Calculated properties

| Crystal | Space group | Case | Functional | Result | experimental value |
|---|---|---|---|---|---|
| FeCo2Pb | Fm-3m | on the lattice of FeCo2Ge | TM | net magnetization 1.32 μ_B/atom | - |
| Al2S2IBr | Cm | +1.2% shear strain between [010] and [100] | DSH | calculated minimum vertical band gap 4.036 eV | - |
| CoCd3O4 | Pmmm | - | r2SCAN meta-GGA | highest spin magnetic moment among all atomic sites 2.623 Bohr magnetons | - |
| corundum-type titanium(III) oxide | R-3c | - | DFT-LDA | formation enthalpy -3.34 eV atom⁻¹ | formation enthalpy -1521 kJ/mol (trigonal, 298 K) |
| Nb2WCN2 | Amm2 | - | r2SCAN meta-GGA | formation enthalpy -0.76 eV atom⁻¹ | - |
| In4AsSb3 | P3m1 | - | r2SCAN meta-GGA | lattice parameter a 4.548 Å; unit-cell edge length c 14.97 Å; mass density 5.570 g/cm³; average nearest-neighbor distance 2.764 Å | - |
| AlB2-type hafnium diboride | - | uniaxially strained by +1.5% along [11-20] | TM | average volume per atom 9.8 A^3/atom | unstrained HfB2 (P6/mmm): volume 9.90 Å³/atom (diffraction) |
| Ag2ZnGeTe4 | I-42m | - | SCAN | near-Fermi-level density of states (DOS, window half-width ≈ 0.4 eV) 0.170 states/eV per atom | - |